Crystal	Space group	Case	Theory	Calculated band-gap energy [eV]	experimental value
CuAu-ordered CuInS2	P-4m2	-	M11	5.8	CuInS2 (I-42d): band gap = 1.5 eV (optical absorption and thermoreflectance)
tetragonal LaCoGa3	I4mm	with the lattice vectors of LaCoSi3	r2SCAN meta-GGA	0.0	-
orthorhombic Hf3Ti2In	Cmmm	-	PBEsol+DMFT	0.0	-
tetragonal ZnIn2GeN4	I-42m	-	PBE0	2.3	-
tetragonal MoCu2	I4/mmm	-	TPSS	0.0	-
hexagonal IrPtGe	P-62m	-	DFT (PBEsol)	0.0	-
Ti4Ni4In2BiSb	I-4	-1% biaxial strain in the (001) plane	r2SCAN meta-GGA	0.5	-
tetragonal Ti2PdSb3	P-4m2	-	DFT (PBEsol)	0.0	-